Calculated properties

PBEsol run on MgCu4Sn in F-43m, -1.5% uniaxial strain along [001] finished: volume = 14.0 Å³ per atom
PET-OMat-S (machine-learned potential) run on Ca₂Cd₃Cu₂ in C2/m finished: volume = 22.2 Å³ per atom
r²SCAN run on Co₂Ni₃Pt₃Al₄ in Pm, at 15 gigapascals finished: volume = 12.0 Å³ per atom
MACE-MPA-0 (machine-learned potential) run on HfSi₂O₆ in C222, at 20 gigapascals finished: volume = 10.4 Å³ per atom
r²SCAN run on MnCo₂PtNi₄ in P4/mmm finished: volume = 11.7 Å³ per atom
HSE06 run on ordered Mg₀.₃₇₅Hg₀.₆₂₅S in R3m, at 1 gigapascals finished: volume = 24.3 Å³ per atom
MACE-MPA-0 (machine-learned potential) run on Co₃NiGe₄ in Pm finished: volume = 13.4 Å³ per atom
PBEsol run on Al₆NP₄As in P3m1 finished: volume = 19.1 Å³ per atom
PET-OMAD-S (machine-learned potential) run on calcite-type AlBO₃ finished: volume = 7.9 Å³ per atom; vs observed: volume = 7.91 Å³/atom (diffraction)
LDA run on Zr₂Ni₃ in Cmce finished: volume = 14.4 Å³ per atom
PBEsol run on Na3PSe4 in Pmn21 finished: volume = 29.7 Å³ per atom
vdW-DF2 run on 1T-TiTe₂ in P3̄m1, +1% uniaxial deformation along [112̄0] finished: volume = 31.4 Å³ per atom; vs observed: unstrained TiTe2 (P-3m1): volume = 26.76 Å³/atom (diffraction)
r²SCAN run on La₃YSc₂O₆ in C2/m, -1% uniaxial deformation along [001] finished: volume = 19.9 Å³ per atom
PET-OMat-S (machine-learned potential) run on ordered La₂Sn₀.₅Si₀.₅Ge₂ in P4/m finished: volume = 25.7 Å³ per atom
PBEsol run on Ca₂PdAu₃In₂ in P3m1 finished: volume = 21.2 Å³ per atom
EAM (force field) run on CoAg in R-3m, at 4 GPa finished: volume = 13.9 Å³ per atom
r²SCAN run on YZnSn in P63/mmc, -0.5% biaxial strain in the (0001) plane finished: volume = 22.5 Å³ per atom
vdW-DF3-opt1 run on CClN in I4mm finished: volume = 21.9 Å³ per atom; vs observed: CClN (Pmmn): volume = 21.63 Å³/atom (diffraction)
HSE06 run on Mg₂Pt₄B in Cmmm, at 3 gigapascals finished: volume = 14.6 Å³ per atom
SevenNet-l3i5 (machine-learned potential) run on NbCoGe in Pnma finished: volume = 14.3 Å³ per atom
MEAM (force field) run on L12 TiPd₃ finished: volume = 14.9 Å³ per atom; vs observed: volume = 13.94 Å³/atom (diffraction)
PBEsol run on Hf3Co2Pt2Si5 in Pmm2 finished: volume = 16.3 Å³ per atom
PBEsol+D3 run on NaInO2 in R-3m, -0.8% uniaxial strain along [1-100] finished: volume = 12.3 Å³ per atom
PET-OMat-S (machine-learned potential) run on FeZnPb₂O₆ in R3 finished: volume = 13.0 Å³ per atom